Computed values

Formula, Symmetry, Functional, Remark, ΔHf [eV/atom], experiment
Pd2GeSi, Pmc21, r2SCAN meta-GGA, doubtful: it includes the strain energy of another functional's geometry, -0.45, -
monoclinic SnSe₂O₆, P2₁/c, DFT (PBEsol), -, -1.13, -
hexagonal AlN (aluminum nitride), P6̄m2, PET-OMat-S (machine-learned potential), doubtful: it includes the strain energy of another functional's geometry, -1.01, "AlN (P63mc): formation enthalpy = -318 kJ/mol (298 K, Kubaschewski thermochemical tables)"
orthorhombic InGaNAs, Pmc2₁, DFT (PBEsol), -, -0.05, -
hexagonal TaC (tantalum carbide), P6₃mc, PET-OMat-S (machine-learned potential), -, -0.10, "TaC (Fm-3m): formation enthalpy = -146.5 kJ/mol, or -0.7592 eV/atom (298 K)"
monoclinic Ir₂PtPd₂Ni₃Si₄, Pm, SevenNet-0 (machine-learned potential), -, -0.61, -
SnSiO4, I41md, DFT (PBEsol), -, -2.17, -
tetragonal RuNiAgAl₂, I4mm, DFT (PBEsol), -, -0.43, -
In3Ga3As2P4, Cm, r2SCAN meta-GGA, doubtful: it includes the strain energy of another functional's geometry, -0.40, -
ScLaBiFeO6, R3, DFT-LDA, not the ground state; doubtful: it includes the strain energy of another functional's geometry, -2.59, -
monoclinic LiAgF₄, P2₁/c, DFT (PBEsol), -, -1.69, -
anti-ThCr2Si2-type Ce₂BiO₂, -, MACE-MPA-0 (machine-learned potential), -, -2.70, -